formula  symmetry  system  theory  remark  result  experiment
orthorhombic Gd2ZrO5  #63  at a temperature of 600 K  r²SCAN  -  frequency below which phonons contribute 50% of κL 55 cm⁻¹; frequency below which phonons contribute 90% of κL 188 cm⁻¹  -
Hf2TlC MAX phase  -  p-type carriers  r2SCAN + spin-orbit coupling  The undoped crystal's own electrons and holes change the coefficient by 10 μV/K or more up to 10²¹ per cm³ at 300 K, up to 10²¹ at 600 K and up to 10²¹ at 900 K, and the second set's often at heavier doping and lower temperature too. Those values hang on the overlap, and on giving electrons and holes the same relaxation time. r2SCAN can close a real gap. HSE06 gives these bands no gap  300 K Seebeck coefficient when doped to 1e+18 carriers per cubic centimeter 7 uV/K; 300 K Seebeck coefficient when doped to 1e+19 carriers per cubic centimeter 7 uV/K; 300 K Seebeck coefficient when doped to 1e+20 carriers per cubic centimeter 7 uV/K; 300 K Seebeck coefficient when doped to 1e+21 carriers per cubic centimeter 7 uV/K  -
Ba3NiSn2O9  P-3m1  -  r2SCAN+U  -  vibrational contribution to the free energy at 50 K 50 meV atom⁻¹; vibrational contribution to the free energy at 100 K 47 meV atom⁻¹; vibrational contribution to the free energy at 200 K 35 meV atom⁻¹; vibrational contribution to the free energy at 298 K 14 meV atom⁻¹; vibrational contribution to the free energy at 600 K -90 meV atom⁻¹; vibrational contribution to the free energy at 1000 K -286 meV atom⁻¹  -
orthorhombic Ba3AlS4Br  #62  -  r2SCAN+rVV10  -  rms displacement u_rms of S along [100] at T = 298 K 0.119 Å; rms displacement of S along the b axis at 298 K 0.112 Å; √⟨u_c²⟩ of S at 298 K 0.119 Å; rms displacement u_rms of Br along [100] at T = 298 K 0.108 Å; rms displacement of Br along the b axis at 298 K 0.127 Å; √⟨u_c²⟩ of Br at 298 K 0.122 Å  -
rhombohedral Mn3TiS6  #146  at a temperature of 600 K  r²SCAN  metallic, and in good metals electrons carry most of the heat; the lattice part leaves out scattering by electrons, so may be too high  κL along a 1.6 W m-1 K-1; κph ∥ b 1.6 W m-1 K-1; lattice part of the thermal conductivity along c 2.0 W m-1 K-1  -
LiInSe2  Pna21  at 300 K  r2SCAN+rVV10  -  κL along a 4.6 W m-1 K-1; κph ∥ b 4.6 W m-1 K-1; lattice part of the thermal conductivity along c 5.9 W m-1 K-1  thermal conductivity = 4.9 W/(m K) (295 K)
ZnSnAsP  I212121  at 300 K  r²SCAN  -  κL along a 24 W m-1 K-1; κph ∥ b 25 W m-1 K-1; lattice part of the thermal conductivity along c 23 W m-1 K-1  ZnSnAsP (alloy, I-42d): thermal conductivity = 2.3 W/(m K) (300 K, flash thermal diffusivity)
monoclinic Gd4B4O11F2  #15  at a temperature of 300 K  r²SCAN  -  frequency below which phonons contribute 50% of κL 50 cm⁻¹; frequency below which phonons contribute 90% of κL 301 cm⁻¹  -
thiospinel Ni2CoS4  #227  -  r²SCAN  -  mean Ni on-site force constant 185 N/m; mean Co on-site force constant 166 N/m; mean S on-site force constant 151 N/m  -
beta-NiUO4  -  -  r2SCAN+U  -  vibrational contribution to the free energy at 50 K 60 meV atom⁻¹; vibrational contribution to the free energy at 100 K 58 meV atom⁻¹; vibrational contribution to the free energy at 200 K 48 meV atom⁻¹; vibrational contribution to the free energy at 298 K 30 meV atom⁻¹; vibrational contribution to the free energy at 600 K -64 meV atom⁻¹; vibrational contribution to the free energy at 1000 K -244 meV atom⁻¹  -
BaMnP2O7  P-1  -  r2SCAN+U and HSE06  -  ε_inf 2.79; vibrational part of the static dielectric constant 6.13; refractive index (RI) 1.67; birefringence 0.025; R (below Eg) 0.063; electronic contribution to the polarizability 13.1 Å³ per formula unit  -
triclinic ZnSnF4  #2  p-type carriers  r2SCAN + spin-orbit coupling  -  (S²σ/τ)_max at T = 300 K 9.4 ×10¹⁰ W/(m K² s); (S²σ/τ)_max at T = 600 K 19 ×10¹⁰ W/(m K² s); (S²σ/τ)_max at T = 900 K 27 ×10¹⁰ W/(m K² s)  -
tetragonal SmAlGe  #109  p-type carriers  HSE06  -  600 K Seebeck coefficient when doped to 1e+18 carriers per cubic centimeter 7 uV/K; 600 K Seebeck coefficient when doped to 1e+19 carriers per cubic centimeter 12 uV/K; 600 K Seebeck coefficient when doped to 1e+20 carriers per cubic centimeter 50 uV/K; 600 K Seebeck coefficient when doped to 1e+21 carriers per cubic centimeter 63 uV/K  -
monoclinic Ba2LaTaO6  #14  -  r²SCAN  -  strongest IR peak position 469 cm⁻¹; integrated IR intensity (strongest peak) 1558 km/mol; ΣI_IR 12155 km/mol; maximum polar LO phonon wavenumber 659 cm⁻¹  -
Tl2PtCl6  Fm-3m  holes  r2SCAN + spin-orbit coupling  -  300 K Seebeck coefficient when doped to 1e+18 carriers per cubic centimeter 756 uV/K; 300 K Seebeck coefficient when doped to 1e+19 carriers per cubic centimeter 557 uV/K; 300 K Seebeck coefficient when doped to 1e+20 carriers per cubic centimeter 359 uV/K; 300 K Seebeck coefficient when doped to 1e+21 carriers per cubic centimeter 161 uV/K  -
monoclinic PrP5 (praseodymium pentaphosphide)  #11  at a temperature of 300 K  r²SCAN  -  lattice component of thermal conductivity (κl) 6.1 W m-1 K-1; κ_lat without phonon-isotope scattering 6.1 W m-1 K-1; lattice thermal conductivity at a grain size of 100 nm 3.6 W m-1 K-1; thermal diffusivity α (lattice only) 3.8 mm²/s; volumetric specific heat at constant volume 1.62 MJ/(m³ K); heat-capacity-weighted anharmonic linewidth-to-frequency ratio in percent 1.0  -